Relaxed structures from a DFT study of Sb on Se's site in ZnSe (F-43m)

They can include metastable forms, forms that only their symmetry keeps from distorting, and reference structures, such as a clean host or a free molecule. Many lattices were held, and may come from another functional.

A supercell with the defect (1 Sb, 31 Se and 32 Zn atoms, charge -1), relaxed in r2SCAN:
64
Lattice="0 11.3337 0 -11.3337 0 0 0 0 11.3337" pbc="T T T"
Zn -2.825 2.833 0.001
Zn -5.655 5.679 0.001
Zn -0.002 5.658 0.001
Zn -8.501 8.509 0.001
Zn -2.847 8.487 0
Zn -5.676 11.332 0.001
Sb -9.915 1.419 1.416
Se -4.248 1.418 1.416
Se -7.048 4.286 1.408
Se -1.452 4.289 1.42
Se -9.915 7.086 1.416
Se -4.248 7.086 1.415
Se -7.045 9.882 1.42
Se -1.45 9.883 1.41
Zn -5.679 2.832 2.834
Zn -8.502 5.655 2.834
Zn -2.849 5.679 2.837
Zn -5.655 8.484 2.837
Zn -0.002 8.509 2.836
Zn -2.825 11.332 2.836
Zn -0.033 2.858 2.861
Zn -8.476 11.301 2.861
Se -7.048 1.412 4.283
Se -1.452 1.423 4.286
Se -9.922 4.286 4.283
Se -4.251 4.255 4.252
Se -7.079 7.083 4.252
Se -1.419 7.086 4.253
Se -9.911 9.882 4.286
Se -4.248 9.915 4.253
Zn -5.656 -0.001 5.681
Zn -8.503 2.831 5.658
Zn -2.849 2.834 5.682
Zn -5.67 5.664 5.667
Zn -0.001 5.678 5.681
Zn -8.5 8.485 5.682
Zn -2.834 8.5 5.667
Zn -0.002 11.332 5.661
Se -9.916 1.418 7.083
Se -4.249 1.418 7.082
Se -7.079 4.255 7.08
Se -1.419 4.255 7.083
Se -9.916 7.085 7.082
Se -4.249 7.085 7.082
Se -7.078 9.915 7.083
Se -1.419 9.914 7.082
Zn -5.655 2.833 8.487
Zn -0.001 2.833 8.512
Zn -8.5 5.679 8.487
Zn -2.834 5.664 8.503
Zn -5.67 8.5 8.503
Zn -0.002 8.487 8.489
Zn -8.501 11.332 8.512
Zn -2.847 11.332 8.489
Se -7.045 1.423 9.879
Se -1.451 1.413 9.88
Se -9.911 4.289 9.879
Se -4.248 4.255 9.912
Se -7.078 7.086 9.912
Se -1.419 7.085 9.911
Se -9.921 9.883 9.88
Se -4.249 9.915 9.911
Zn -8.476 2.858 11.304
Zn -0.028 11.306 11.308

A supercell with the defect (1 Sb, 107 Se and 108 Zn atoms, charge -1), relaxed in r2SCAN:
216
Lattice="0 17.0006 0 -17.0006 0 0 0 0 17.0006" pbc="T T T"
Zn -11.353 -0.001 0
Zn -5.658 0.001 0.001
Zn -8.507 2.832 0.002
Zn -2.818 2.833 -0.001
Zn -0.001 5.647 0
Zn -11.314 5.687 0.003
Zn -5.669 5.667 -0.001
Zn -14.169 8.493 0.002
Zn -8.496 8.505 -0.001
Zn -2.832 8.501 -0.001
Zn -11.334 11.331 -0.001
Zn -5.674 11.326 -0.001
Zn 0.001 11.342 0.001
Zn -2.857 14.143 0.003
Zn -14.167 14.182 -0.001
Zn -8.499 14.169 -0.001
Sb -15.587 1.413 1.414
Se -9.922 1.416 1.416
Se -4.246 1.417 1.417
Se -12.711 4.289 1.407
Se -7.084 4.25 1.417
Se -1.46 4.292 1.424
Se -15.584 7.078 1.416
Se -9.9 7.101 1.421
Se -4.27 7.105 1.413
Se -12.75 9.916 1.417
Se -7.084 9.916 1.418
Se -1.416 9.918 1.417
Se -9.896 12.73 1.413
Se -4.27 12.731 1.422
Se -15.583 12.755 1.417
Se -12.709 15.54 1.424
Se -1.459 15.541 1.407
Se -7.082 15.585 1.417
Zn -8.506 0.002 2.832
Zn -2.818 -0.001 2.833
Zn -11.352 2.833 2.833
Zn -5.661 2.833 2.833
Zn -14.168 5.648 2.833
Zn -8.5 5.667 2.836
Zn -2.857 5.691 2.829
Zn -16.999 8.494 2.832
Zn -11.334 8.5 2.836
Zn -5.674 8.507 2.839
Zn -14.168 11.34 2.833
Zn -8.494 11.326 2.839
Zn -2.833 11.333 2.837
Zn -11.31 14.143 2.829
Zn -5.668 14.168 2.837
Zn -0.001 14.183 2.833
Zn -0.033 2.861 2.86
Zn -14.14 16.968 2.86
Se -12.71 1.407 4.29
Se -7.084 1.418 4.25
Se -1.459 1.425 4.291
Se -15.594 4.29 4.29
Se -9.914 4.251 4.251
Se -4.256 4.257 4.256
Se -12.749 7.086 4.251
Se -7.084 7.087 4.255
Se -1.423 7.091 4.256
Se -15.583 9.917 4.25
Se -9.914 9.916 4.255
Se -4.253 9.918 4.255
Se -12.744 12.744 4.256
Se -7.083 12.748 4.255
Se -1.418 12.747 4.253
Se -15.576 15.541 4.291
Se -9.91 15.578 4.256
Se -4.254 15.583 4.253
Zn 0 0 5.647
Zn -14.168 2.833 5.648
Zn -11.313 0.003 5.688
Zn -5.669 -0.002 5.668
Zn -8.5 2.836 5.667
Zn -2.856 2.829 5.69
Zn -16.998 5.688 5.688
Zn -11.336 5.665 5.666
Zn -5.669 5.668 5.669
Zn -14.164 8.5 5.667
Zn -8.5 8.5 5.67
Zn -2.834 8.502 5.67
Zn -11.332 11.332 5.669
Zn -5.665 11.336 5.67
Zn -0.002 11.332 5.667
Zn -14.172 14.144 5.69
Zn -8.499 14.167 5.67
Zn -2.832 14.169 5.666
Se -15.584 1.416 7.078
Se -9.899 1.421 7.102
Se -4.269 1.413 7.104
Se -12.75 4.251 7.086
Se -7.084 4.255 7.087
Se -1.423 4.256 7.09
Se -15.579 7.102 7.102
Se -9.916 7.084 7.084
Se -4.252 7.086 7.086
Se -12.746 9.916 7.087
Se -7.083 9.918 7.086
Se -1.419 9.917 7.087
Se -15.587 12.731 7.104
Se -9.914 12.749 7.086
Se -4.25 12.751 7.086
Se -12.745 15.578 7.09
Se -7.083 15.581 7.087
Se -1.417 15.583 7.087
Zn -14.169 0.002 8.494
Zn -8.495 -0.002 8.505
Zn -2.832 -0.002 8.502
Zn -11.334 2.836 8.501
Zn -5.674 2.838 8.507
Zn 0.002 2.832 8.494
Zn -14.165 5.667 8.501
Zn -8.501 5.67 8.5
Zn -2.834 5.669 8.502
Zn -11.331 8.5 8.5
Zn -5.667 8.501 8.501
Zn -0.002 8.505 8.505
Zn -14.162 11.327 8.507
Zn -8.5 11.334 8.501
Zn -2.834 11.334 8.5
Zn -11.332 14.167 8.502
Zn -5.667 14.167 8.5
Zn -0.001 14.169 8.502
Se -12.75 1.417 9.916
Se -7.084 1.418 9.916
Se -1.416 1.418 9.918
Se -15.583 4.25 9.916
Se -9.914 4.255 9.916
Se -4.253 4.256 9.917
Se -12.746 7.087 9.916
Se -7.083 7.086 9.918
Se -1.42 7.088 9.917
Se -15.583 9.916 9.916
Se -9.915 9.918 9.918
Se -4.251 9.918 9.917
Se -12.745 12.748 9.917
Se -7.083 12.75 9.917
Se -1.419 12.748 9.916
Se -15.583 15.585 9.918
Se -9.913 15.581 9.917
Se -4.253 15.582 9.917
Zn 0.001 0.001 11.341
Zn -14.168 2.832 11.34
Zn -8.494 2.838 11.327
Zn -2.833 2.837 11.332
Zn -11.332 5.668 11.332
Zn -5.665 5.67 11.336
Zn -0.002 5.667 11.331
Zn -14.162 8.507 11.327
Zn -8.5 8.501 11.334
Zn -2.834 8.5 11.334
Zn -11.331 11.335 11.336
Zn -5.667 11.334 11.334
Zn -0.002 11.326 11.326
Zn -14.164 14.167 11.332
Zn -8.5 14.167 11.334
Zn -2.835 14.165 11.331
Zn -11.334 16.999 11.331
Zn -5.675 16.998 11.326
Se -9.897 1.413 12.73
Se -4.27 1.422 12.73
Se -12.744 4.256 12.744
Se -7.083 4.255 12.748
Se -1.418 4.254 12.746
Se -15.588 7.104 12.73
Se -9.915 7.086 12.749
Se -12.745 9.917 12.748
Se -7.083 9.918 12.75
Se -1.419 9.917 12.748
Se -15.578 12.73 12.73
Se -4.252 12.749 12.748
Se -12.747 15.582 12.746
Se -7.084 15.581 12.748
Se -1.423 15.577 12.743
Se -15.584 1.417 12.754
Se -4.25 7.086 12.75
Se -9.915 12.75 12.75
Zn -2.858 0.002 14.143
Zn -11.311 2.829 14.144
Zn -14.172 5.69 14.144
Zn -16.998 14.142 14.143
Zn -8.499 -0.002 14.169
Zn -5.668 2.837 14.168
Zn -0.002 2.833 14.182
Zn -8.499 5.669 14.168
Zn -2.832 5.666 14.169
Zn -11.332 8.501 14.168
Zn -5.667 8.5 14.167
Zn -0.002 8.501 14.169
Zn -14.164 11.332 14.168
Zn -8.5 11.334 14.167
Zn -2.835 11.331 14.166
Zn -11.334 14.169 14.169
Zn -5.67 14.166 14.166
Zn -14.167 16.999 14.182
Se -12.71 1.424 15.541
Se -1.46 1.409 15.54
Se -15.577 4.291 15.541
Se -15.592 15.54 15.54
Se -7.082 1.417 15.585
Se -9.911 4.256 15.578
Se -4.255 4.253 15.582
Se -12.745 7.09 15.578
Se -7.084 7.087 15.581
Se -1.418 7.087 15.583
Se -15.583 9.918 15.585
Se -9.913 9.917 15.581
Se -4.253 9.917 15.581
Se -12.747 12.746 15.582
Se -7.084 12.748 15.581
Se -1.423 12.744 15.577
Se -9.913 15.583 15.583
Se -4.257 15.577 15.577
Zn -14.141 2.86 16.968
Zn -0.032 16.968 16.966

A supercell with the defect (1 Sb, 31 Se and 32 Zn atoms, charge -1), relaxed in HSE06 with r2SCAN's correction to the forces for the k-mesh:
64
Lattice="0 11.401 0 -11.401 0 0 0 0 11.401" pbc="T T T"
Zn -2.841 2.848 0.001
Zn -5.687 5.714 -0.001
Zn -0.001 5.689 0.001
Zn -2.864 8.537 -0.001
Zn -8.553 8.56 0.001
Zn -5.712 11.4 0.001
Sb -9.975 1.427 1.424
Se -4.274 1.426 1.424
Se -7.088 4.313 1.419
Se -1.459 4.311 1.429
Se -9.975 7.127 1.424
Se -4.274 7.127 1.424
Se -7.09 9.942 1.429
Se -1.46 9.941 1.419
Zn -5.711 2.849 2.851
Zn -0.026 2.873 2.875
Zn -8.552 5.69 2.851
Zn -2.865 5.711 2.853
Zn -5.69 8.537 2.853
Zn -0.002 8.559 2.851
Zn -8.528 11.375 2.875
Zn -2.842 11.399 2.852
Se -7.09 1.421 4.309
Se -1.46 1.431 4.31
Se -9.98 4.311 4.309
Se -4.276 4.28 4.278
Se -7.121 7.125 4.278
Se -1.428 7.127 4.278
Se -9.971 9.942 4.31
Se -4.274 9.973 4.278
Zn -8.552 2.849 5.691
Zn -2.863 2.85 5.714
Zn -5.704 5.697 5.701
Zn -0.001 5.712 5.714
Zn -8.551 8.538 5.714
Zn -2.851 8.55 5.7
Zn -5.689 11.4 5.714
Zn -0.002 11.399 5.692
Se -9.975 1.426 7.124
Se -4.274 1.426 7.124
Se -7.122 4.279 7.124
Se -1.427 4.28 7.126
Se -9.975 7.127 7.124
Se -4.275 7.126 7.125
Se -7.121 9.974 7.126
Se -1.428 9.973 7.124
Zn -5.689 2.85 8.539
Zn -8.552 5.712 8.539
Zn -0.001 8.537 8.539
Zn -2.864 11.399 8.539
Zn -8.553 -0.001 8.562
Zn -0.001 2.849 8.562
Zn -2.85 5.697 8.553
Zn -5.704 8.551 8.553
Se -7.089 1.431 9.94
Se -1.459 1.421 9.94
Se -9.97 4.312 9.94
Se -9.98 9.942 9.94
Se -4.273 4.28 9.971
Se -7.121 7.128 9.971
Se -1.428 7.126 9.971
Se -4.276 9.973 9.971
Zn -8.527 2.874 11.38
Zn -0.025 11.376 11.378

A supercell with the defect (1 Sb, 31 Se and 32 Zn atoms, charge -1), relaxed in PBEsol with r2SCAN's correction to the forces for the k-mesh:
64
Lattice="0 11.2805 0 -11.2805 0 0 0 0 11.2805" pbc="T T T"
Zn -2.813 2.817 0.003
Zn -0.003 5.628 0.002
Zn -5.626 5.654 0
Zn -2.834 8.446 -0.001
Zn -8.463 8.468 0.003
Zn -5.653 11.278 0.002
Sb -9.869 1.412 1.409
Se -4.231 1.41 1.409
Se -7.015 4.266 1.402
Se -1.445 4.265 1.416
Se -9.87 7.05 1.409
Se -4.228 7.053 1.409
Se -7.015 9.836 1.416
Se -1.44 9.84 1.4
Zn -2.81 -0.001 2.82
Zn -5.654 2.818 2.822
Zn -8.462 5.627 2.822
Zn -2.836 5.653 2.825
Zn -5.627 8.445 2.825
Zn -0.001 8.47 2.82
Zn -0.032 2.851 2.851
Zn -8.43 11.249 2.85
Se -4.231 4.234 4.232
Se -7.047 7.05 4.232
Se -1.411 7.054 4.231
Se -4.226 9.87 4.231
Se -7.015 1.404 4.263
Se -1.441 1.419 4.26
Se -9.876 4.265 4.263
Se -9.862 9.84 4.26
Zn -8.463 2.817 5.632
Zn -5.645 5.636 5.641
Zn -2.821 8.46 5.64
Zn -0.002 11.279 5.629
Zn -2.834 2.82 5.655
Zn -0.003 5.654 5.656
Zn -8.46 8.447 5.655
Zn -5.626 11.278 5.656
Se -9.87 1.41 7.049
Se -4.228 1.412 7.049
Se -7.047 4.233 7.049
Se -9.868 7.053 7.049
Se -4.229 7.051 7.049
Se -1.411 9.869 7.046
Se -1.411 4.235 7.05
Se -7.046 9.87 7.05
Zn -5.628 2.819 8.449
Zn -8.461 5.653 8.449
Zn -0.004 8.445 8.447
Zn -2.835 11.277 8.447
Zn -0.002 2.818 8.472
Zn -2.82 5.637 8.463
Zn -5.644 8.46 8.463
Zn -8.463 11.279 8.472
Se -7.016 1.417 9.836
Se -1.444 1.405 9.835
Se -9.864 4.264 9.836
Se -9.876 9.837 9.835
Se -4.227 4.234 9.867
Se -7.046 7.053 9.867
Se -1.412 7.05 9.865
Se -4.23 9.869 9.866
Zn -0.031 11.25 11.249
Zn -8.431 2.85 11.252
